Q: What does HSE06@PBE give for beta-gallium(II) sulfide (P6_3/mmc, No. 194) (ε_biax = +1.6% in the (0001) plane)?
A: The calculated band gap is 2.12 eV.
Experiment gives unstrained GaS (P63/mmc) a band gap of 2.5 eV.

Q: What does PET-MAD-S 1.6 (machine-learned potential) give for Ta3NbC4 (Pmmm, No. 47) (ε_[001] = +1.5%, uniaxial)?
A: The strain energy per atom is 2.017 meV/atom and the longitudinal stress in uniaxial tension (+) or compression (−) is 3.966 GPa.

Q: What does PBEsol give for GaTaC2 (P6_3mc, No. 186)?
A: The enthalpy of formation is 0.31 eV per atom.

Q: What does GW (G₀W₀@PBE) give for Pb2SSe (R-3m, No. 166)?
A: The calculated band gap is 0.63 eV.
Experimentally, PbS0.5Se0.5 (alloy, Fm-3m) has a band gap of 0.33 eV (300 K).

Q: What does PW91 give for Ir2Al9 (P2_1/c, No. 14)?
A: The calculated band gap is 0.00 eV.

Q: What does GFN1-xTB (tight binding) give for WMoSe4 (P-6m2, No. 187) (remark: doubtful: it relaxed to a cell whose proportions differ from the given one's by over 8%)?
A: The atomic volume is 19.3 A^3/atom.

Q: What does LDA give for PbHfO3 (P4mm)?
A: The relative energy E_rel (reference: Pm-3m structure) is -26.73 meV/atom.

Task: estimate the optB88-vdW result for TiCl2 (titanium dichloride) (P-3m1, No. 164) (P = 0.5 GPa).
Answer: mean density of states in a window of roughly ±0.2 eV centred on EF 0.678 states/eV per atom, spin polarisation of the electronic states near the Fermi level 12.96 % and largest local spin magnetic moment μ_spin 0.140 μB